Computed values

Crystal & Symmetry & System & Functional & Result & measured \\
\hline
VNb2CN2 & P3m1 & cell parameters taken from TiNb2CN2 & r2SCAN & density of states within about 0.2 eV of the Fermi energy 0.571 states/eV per atom & - \\
indium aluminum phosphide InAlP2 & P3m1 & - & HSE06 & theoretical energy band gap 2.23 eV & In0.5Al0.5P (zincblende random alloy, F-43m): smallest direct gap = 2.6 eV (film, low-temperature optical absorption) \\
Al2B3N5 & C2 & (001) plane strained biaxially by +3% & PBEsol & lattice parameter a 8.850 angstrom; lattice constant b 4.075 angstrom; c 6.160 angstrom; theoretical density 3.306 g/cm³; mean distance to the closest neighbouring atom 1.655 angstrom; min. Al–1NN distance 1.861 angstrom & - \\
indium gallium phosphide In2GaP3 & P3m1 & - & MACE-MPA-0 (machine-learned potential) & formation energy -0.27 eV per atom & - \\